Computed values

Ga-Zn-O in the amorphous phase (Ga:Zn at. ratio 5:1), O atom (bonded to 3 Ga; 2.98 Å from the defect) at interstitial H (charge -1; as a hydroxyl; nearest metals Ga at 2.3 Å, Zn at 2.4 Å, Ga at 2.5 Å, Ga at 2.6 Å and Ga at 2.7 Å) / r²SCAN (remark: such values missed their lab check; a learned potential made the glass; metals trap two of the electrons, and in HSE06 such forms are almost never as stable as charge +1; includes a lasting rearrangement of the glass) / C_Q(¹⁷O) 3.82 MHz / ηQ 0.42
In-Zn-O in the amorphous phase (In:Zn at. ratio 1:3), In atom (bonded to 5 O at 2.04 to 2.46 Å), quenched structure 2, no defects / LAK on r2SCAN geometries (remark: such values missed their lab check, which had only other elements; a learned potential made the glass) / ¹¹⁵In NQCC (C_Q) -213 MHz
Al2O3 film on a cation-terminated (001) In0.5Ga0.5As substrate, O atom (bonded to 2 Al at 1.75 to 1.91 Å and 1 Ga at 2.00 Å; 4.4 Å from the defect's centre; 2.5 Å into the amorphous Al2O3 from the interface) at an As vacancy (charge +1; 1.9 Å into the In0.5Ga0.5As from the interface) in a stack / PBEsol ΔSCF on HSE06 geometries (remark: atoms' shifts narrowly missed their lab check; one small model of the interface; the alloy is an ordered stand-in) / O 1s core-level shift (CLS) referenced to the same atom in the defect-free cell 0.74 eV / initial-state contribution to the O 1s core-level shift relative to the same atom without the defect 1.03 eV / final-state component of the O 1s CLS vs. the same atom in the defect-free cell -0.29 eV
h-BN (space group P63/mmc), interstitial Mn / HSE (remark: a lower state may be missing; less sure for a partly filled d or f shell; a charge may not be stable; the host's gap may be too narrow; this method missed its lab check) / (0/-1) level relative to the valence band maximum 5.46 eV / (0/-1) level's depth below the conduction band minimum 0.05 eV
slab model of the tetragonal HfO2 (112) surface (P42/nmc, free-standing, 8 cation layers), top and bottom surfaces each with 4 H2O added per 36 Å², Miller indices of the 3.6 × 3.6 × 5.2 Å cell / LDA on r2SCAN+rVV10 geometries (remark: not checked against measurements) / relative energy of the parent bulk polymorph, referenced to bulk monoclinic P21/c 114.6 meV per cation
clean Cu(111) surface, reaction Ru(EtCp)2 → C14H17Ru* + H* (by C-H scission; Ru(EtCp)2 = bis(ethylcyclopentadienyl)ruthenium) at a full inhibitor layer of acetylacetone (enol) (bound by Hacac → C5H7O2* + ½ H2; 2.7 per nm²), supercell area of 1.48 nm² / r2SCAN+rVV10 (remark: not checked against measurements; the inhibitors move aside, over an unknown barrier) / ΔE, separated reactants → adsorbed products 0.35 eV
gaseous HfO(OH)2⁻, doublet, anion of: dihydroxooxohafnium / ωB97X-D3(BJ) / zero-point energy correction 0.747 eV / lowest harmonic wavenumber ν̃_min 132 1/cm / largest harmonic wavenumber 3947 1/cm
acetylacetone (enol) adsorbed on bare β-Ga2O3(010), coverage 0.73 per nm², intact / HSE06-D3//r2SCAN+rVV10 (remark: the surface is metastable, as it has a lower form; at best metastable, as a reacted form is lower in r2SCAN+rVV10; a bond of the surface opens) / ΔE_ads (negative means binding) -2.32 eV
Al,Ga-codoped polar orthorhombic (Pca2_1) Hf0.5Zr0.5O2 with Al on 3.12% and Ga on 3.12% of the cation sites and compensating vacancies on 1.56% of the O sites, zero stress, one Hf15Zr15AlGaO63 SQS supercell, coherent switching, oxygen moving across the cation planes, Pbcm pathway / LDA (remark: the same calculation in r2SCAN+rVV10 missed its lab check; real films switch at far lower fields) / intrinsic coercive field for forward switching, from the steepest slope of the energy path 17.3 MV/cm / homogeneous-switching coercive field from the path's steepest slope, backward 16.1 MV/cm
HCOOH on a chlorinated rutile TiO2(110) slab with 2.6 terminal and 2.6 bridging Cl per square nanometre, intact molecule, surface coverage 0.87 nm^-2 / r2SCAN+rVV10 / adsorbate charge state from Bader charge analysis (net charge, electron gain negative) 0.06 e / ΔE_vac on adsorption -0.41 eV
In-Ga-O in the amorphous phase (In:Ga at. ratio 1:1), O atom (bonded to 2 In and 1 Ga; 2.81 Å from the defect) at interstitial H (charge +1; as a hydroxyl; nearest metals Ga at 2.4 Å, Ga at 2.5 Å, In at 2.5 Å, In at 2.6 Å and Ga at 3.1 Å) / LAK on r2SCAN geometries (remark: such values missed their lab check; a learned potential made the glass) / C_Q(¹⁷O) 4.27 MHz
InGaZnO4 in a low-density amorphous state at 5.24 g/cm³, O atom (bonded to 2 Ga and 1 Zn at 1.84 to 1.97 Å), quenched structure 2, no defects / r²SCAN (remark: such values missed their lab check; a learned potential made the glass) / C_Q(¹⁷O) 4.46 MHz / ηQ 0.42
CH2F2 on beta-Si3N4 (0001) having 6.0 NH2/nm² plus 6.0 NH/nm², intact molecule, surface coverage 0.67 nm^-2 / RPBE-D3//r2SCAN+rVV10 (remark: not checked against measurements) / ΔE_ads (negative means binding) -0.33 eV
aqueous complex formation ([Ni(H2O)6]^2+ + HS^- = [Ni(HS)(H2O)5]^+ + H2O), ligand, in any protonation state: sulfide / r2SCAN-D4/SMD//B3LYP-D4 with no outer waters (remark: the same calculation in ωB97M-V/SMD missed its lab check; the method's mean absolute error on like measurements is 8.8 log units) / log stability constant (log₁₀ K) at 25 °C 12.0
orthorhombic NiLa (space group Cmcm), b > c > a / r²SCAN / a-axis lattice constant 3.819 Å / b-axis lattice constant 11.046 Å / unit-cell parameter c 4.315 Å; vs experiment: a = 3.907, b = 10.81, c = 4.396 Å (on the paper's own axes)
Ta3N5 glass, reaction Ta-N + HF → Ta-F + H-N of one molecule with one Ta-N bond, at a typical 2.07 Å bond making Ta–N–Ta angles of 103° and 121°, target Ta bonded to 5 N, leaving N to 3 Ta / PBE0-D3(BJ) on r2SCAN+rVV10 geometries (remark: a learned potential made the glass; the molecule splits at another bond first; the attacked bond doesn't fully break) / theoretical Eg(Γ) of the product cell 3.10 eV
Si (space group Fd-3m), cleavage through a sheet of Sb on Si sites in the (111) plane, 1.95 Sb per nm² or 1 per 4 primitive cells of the plane, neutral cell, cut between atomic planes 2.36 Å apart / HSE06 on r2SCAN geometries (remark: not checked against measurements; may depend on the slab's thickness; less certain, as the guest may lift the face's reconstruction) / change in relaxed work of separation per Sb atom (bulk-to-surface segregation energy, negative if embrittling) -2.00 eV / relative shift of the relaxed separation work from the pure-crystal value -20.4 % / Griffith work of fracture after relaxation (both fracture surfaces together) 2.43 J/m^2
aqueous species Bi(C2H6O7P2)(H2O)6⁺, dodecahedral, singlet, ligand bound by 2 phosphoryl O, protonated at alcohol O and phosphoryl O ×2; ligand, in any protonation state: 1-hydroxyethane-1,1-diphosphonate / B3LYP-D4/C-PCM with 12 explicit outer waters / mean length of the Bi–O bonds to the ligand's phosphoryl donors 2.321 Å / mean bismuth–oxygen distance for inner-sphere water ligands 2.595 Å / total number of HBs donated to the outer solvating waters 12 / number of HOH···solute hydrogen bonds from the outer waters 7
Sn/GaSe monolayer with one upper-face Se monovacancy (one Sn atom, no substrate) / HSE06+rVV10 on r2SCAN+rVV10 geometries (remark: not checked against measurements; may not be converged; assumes that the spin changes freely) / permeation barrier across the sheet, referenced to the lowest-energy site 2.73 eV
GaAs (space group P63mc), I1 stacking fault on (0001) / HSE06 on r2SCAN geometries / fault-induced potential step ΔV (electron potential energy), crossing towards the cation face -0.002 eV
polar orthorhombic (Pca21) HfO2 with Sc on 6.25% of the cation sites, compensating vacancies on 1.56% of the O sites and uncompensated vacancies on 3.12% of the O sites, stress-free, one quasi-random Hf30Sc2O61 cell, uniform polarization reversal through the tetragonal structure / r²SCAN (remark: the same calculation in r2SCAN+rVV10 missed its lab check; real films switch at far lower fields) / intrinsic coercive field for forward switching, from the steepest slope of the energy path 16.2 MV/cm / homogeneous-switching coercive field from the path's steepest slope, backward 12.7 MV/cm
TaBr5(a) + H(a) → TaBr4(a) + HBr(a) on TaSi2(10-12) (Si-terminated) / RPBE//rev-vdW-DF2 (remark: this method puts whole depositions too far uphill) / energy of reaction with all species adsorbed separately 0.42 eV
an extra K atom in amorphous TiO2, charge +1, mean over cells / r²SCAN (remark: not checked against measurements; a learned potential made the glass; a lower path may be missing) / activation barrier for moving 10 Å from the ground-state site 3.32 eV
the reaction CH2C(CH2)CH2O* + O* → CH2C(CH2)CHO* + OH* on Ru(0001) / RPBE//rev-vdW-DF2 / Ea relative to separately adsorbed reactants 1.47 eV
gas-phase dissociative ionization e⁻ + MoCl5(NHtBu) → MoCl5⁺ + NHtBu + 2 e⁻ / r2SCAN-D4//ωB97X-D3(BJ) (remark: not checked against measurements; the neutral has a lower form) / thermodynamic threshold energy at 0 K 10.38 eV
gas-phase reaction Hf(CH3O)(MeCp)2(CH3) + Si(NH2)4 → Hf(NHSi(NH2)3)(MeCp)2(CH3) + CH3OH, second reactant: a molecular model of an amino group; surface modeled: silicon nitride / ωB97M-V//ωB97X-D3(BJ) / ratio of the Eckart tunneling-corrected to the uncorrected rate constant for the highest TS at 100 °C 1.2 / ratio of the Eckart tunneling-corrected to the uncorrected rate constant for the highest TS at 200 °C 1.1 / ratio of the Eckart tunneling-corrected to the uncorrected rate constant for the highest TS at 300 °C 1.1 / ratio of the Eckart tunneling-corrected to the uncorrected rate constant for the highest TS at 400 °C 1.1
gaseous SbMe3, name: trimethylantimony / binary-encounter-Bethe (BEB) theory on Hartree-Fock orbitals with an ωB97M-V threshold (remark: not checked against measurements) / peak electron-impact TICS 13.8 Å² / electron impact energy at maximum σ_ion 66 eV
substrate-free 1L 2H-WSe2 with one Sc adatom / HSE (remark: the carrier is lower when delocalised; the same atoms are lower as another defect; such values missed their lab check) / (0/-1) level relative to the valence band maximum 2.47 eV / (0/-1) level's depth below the conduction band minimum -0.40 eV / ε(0/-1) − E_vac -3.00 eV
CuAu-ordered Ga0.5Al0.5As, Li dopant on a Ga site, ordered alloy / DD-RSH-CAM (remark: may be too deep) / (0/-1) level relative to the valence band maximum 0.33 eV / (0/-1) level's depth below the conduction band minimum 1.70 eV / (-1/-2) level relative to the valence band maximum 0.58 eV / (-1/-2) level's depth below the conduction band minimum 1.45 eV
amorphous InGaZnO_x (In/Ga/Zn molar ratio 1/3/6), O atom (bonded to 1 In, 1 Ga and 1 Zn; 3.93 Å from the defect) at interstitial H (charge +1; as a hydroxyl; nearest metals Zn at 2.4 Å, Ga at 2.5 Å, Zn at 2.6 Å, Zn at 2.8 Å and Zn at 2.9 Å) / r²SCAN (remark: not checked against measurements; a learned potential made the glass; without the cell's charged background, about 0.2 eV higher per unit of positive charge; with the core hole its sign may differ) / ΔEB(O 1s, initial state) with respect to the pristine-film O average -0.06 eV / initial-state O 1s core-level binding energy shift relative to the same atom in the defect-free structure 0.18 eV
SnCl2 + N2H4 → Sn(NH2NH)Cl + HCl (gas-phase protonolysis) / CCSD(T)//ωB97X-D3(BJ) / ΔrH(298 K) 66.5 kJ/mol
monoclinic zirconium oxide (space group P21/c), F-H pair (F_i–H_i), charge -1, spin 1/2, about C1 symmetry, nucleus: Zr with 7 O at 2.11 to 2.30 Å and 1 H at 2.43 Å, with the most spin / r2SCAN on HSE06 geometries (remark: hardly checked against measurements for such a metal; this charge is never the stable one; the orbital term is left out, and may be large; the isotropic part lacks core polarization; in a test radical the isotropic part was over 25% off the all-electron value) / ⁹¹Zr dipolar hyperfine term T (A∥ = a_iso + 2T) -8.01 MHz